First-principles data

compound, symmetry, system, theory, remark, enthalpy of formation [eV per atom], measured
IrPtNi2Si4, #6, -, SevenNet-0 (machine-learned potential), -, -0.6, -
La2YLuO6, P3m1, -, SevenNet-l3i5 (machine-learned potential), -, -3.5, -
Au2Ga2SbBi3, Pm, -, optB88-vdW, -, 0.1, -
Sn4GeSi3, R3m, -, PET-OMat-S (machine-learned potential), -, 0.2, -
MgHg2STe2, #156, -, MACE-MPA-0 (machine-learned potential), -, -0.4, -
Hf2TiC3, #139, -, WC, -, -1.0, -
ZrSiO4, Fmmm, -, DFT (PBE), -, -3.0, "ZrSiO4 (zircon, I41/amd): formation enthalpy = -2033.4 kJ/mol"
Ti2IrPdSi4, #6, -, DFT (PBE), doubtful: it includes the strain energy of another functional's geometry, -0.5, -
ScTaInC, #156, ordered P3m1 structure with 17% unlike-atom pairs, DFT (PBE), -, -0.5, -
Ga2Al2N3Sb, Pm, -, PET-OMat-S (machine-learned potential), -, -0.3, -
SnBiAuTe4, -, sheet, DFT (PBE), -, -0.1, -
Li2BiNbO6, R-3, -, revPBE, doubtful: it includes the strain energy of another functional's geometry, -1.7, -
CsCdClI2, #47, -, PET-OMat-S (machine-learned potential), -, -1.2, -
La2Ag4MgCd, P4/mmm, -, revPBE, doubtful: it includes the strain energy of another functional's geometry, -0.2, -
gamma TiAl, -, -, DFT (PBE), -, -0.4, formation enthalpy = -72.7 kJ/mol
CsPbCl3, #62, -, DFT-LDA, -, -1.7, -